DFT (r2SCAN) predicts that perovskite URbO$_3$ has a mass per unit volume of 7.59 g/cc, an E$_{hull}$ (compound itself excluded from the hull) of -65 meV atom⁻¹ and a crystal binding energy relative to isolated atoms of 6.13 eV/atom.
r²SCAN+rVV10 predicts that clinopyroxene CoGeO$_3$ has an average volume per atom of 10.9 Å^3/atom. Experiment gives it a volume of 11.11 Å³/atom (diffraction).
hybrid DFT (HSE06) gives Zn$_3$LuN$_3$ [P6$_3$/mmc] a magnetization M of 0.00 μ_B/atom.
DFT (r2SCAN) gives Nb$_2$RbCsO$_6$ [P-1] a shear modulus μ of 17 GPa and a Young modulus of 43 GPa.
r²SCAN+U predicts that CoKRb$_2$F$_6$ [P4/m] has an average volume per atom of 16.8 Å^3/atom.
hybrid DFT (HSE06) predicts that Au$_3$Cs$_2$As$_2$ [P-3m1] has a calculated bandgap of 1.22 eV.
r²SCAN+U, with Eu²⁺ and U = 5 eV gives BeEuCl$_4$ [I4$_1$/a] a lowest empty 4f level in r2SCAN+U of 11.7 eV and a position of the highest occupied 4f level (r2SCAN+U) of 1.2 eV.
DFT (r2SCAN) predicts that EuMg2N2 [P-3m1] has a shear modulus μ of 78 GPa and a Young modulus of 188 GPa.
PBEsol+DMFT at 600 K predicts that CrAlLi$_2$O$_4$ [P2/c] (double counting: following, kelvin: 600) has a proportion of states on the magnetic ions at the poorer edge of the DMFT band gap, defined as 0 if the gap is absent or set by a broad band of 79 % and a mean long-time local moment on chromium in dynamical mean-field theory of 2.9 μB.
r²SCAN+rVV10 predicts that Bi$_3$PbMg$_2$Rb$_3$ [P2/c] has a calculated smallest direct band-gap energy E$_g$,dir of 0.56 eV.
r²SCAN+rVV10 predicts that GdSr$_2$CsTe$_4$ [I4/mmm] has a calculated bandgap of 1.25 eV.
DFT (r2SCAN) gives HgTlF$_3$ [Pnma] a mass per unit volume of 9.01 g/cc, an E$_{hull}$ (compound itself excluded from the hull) of 35 meV atom⁻¹ and a crystal binding energy relative to isolated atoms of 2.76 eV/atom.
r²SCAN+rVV10 gives ZnKAs [P6$_3$/mmc] a calculated bandgap of 0.88 eV.
DFT (r2SCAN) predicts that AlFeMn$_2$ [P4mm] has a mass per unit volume of 6.01 g/cc, a crystal binding energy relative to isolated atoms of 3.82 eV/atom and a density of states at the Fermi level of 0.49 per eV per atom.
DFT (r2SCAN) predicts that AgMgSb [C2/m] has an average volume per atom of 22.7 Å^3/atom. Measurements on AgMgSb (I-4c2) find a volume of 22.27 Å³/atom (diffraction).
DFT (r2SCAN) gives Co$_5$U$_2$B$_4$ [Fmmm] a magnetization M of 0.39 μ_B/atom.
DFT (r2SCAN) gives Sr$_7$Rb$_{34}$S$_{24}$ [P1] a magnetization M of 0.00 μ_B/atom.
DFT (PBE) predicts that CuCsO [Cmcm] has a formation energy per atom of -0.96 eV/atom.
DFT (r2SCAN) gives Ti$_3$SrBa$_2$O$_9$ [Cmc2$_1$] an average volume per atom of 13.0 Å^3/atom.
DFT (r2SCAN) predicts that Al$_2$SiO$_2$N$_2$ [P2$_1$/m] has a magnetization M of 0.00 μ_B/atom.
DFT (r2SCAN) gives Cr$_2$LuNaO$_8$ [I-4m2] a formation energy per atom of -2.37 eV/atom.
DFT (r2SCAN) gives Ag$_2$KAsO$_4$ [I-42m] a mass per unit volume of 5.35 g/cc, an E$_{hull}$ (compound itself excluded from the hull) of -12 meV atom⁻¹ and a crystal binding energy relative to isolated atoms of 3.75 eV/atom.
r²SCAN+U predicts that PdCoTl$_2$F$_6$ [P4/mmm] has a largest atomic magnetic moment of 2.60 μB, a magnetic polarization J of 0.00 T and a lowest energy among non-FM spin configurations, referenced to FM of -196 meV per magnetic atom.
r²SCAN+rVV10 predicts that Au$_2$Hg$_3$S$_4$ [I-42m] has a formation energy per atom of -0.09 eV/atom.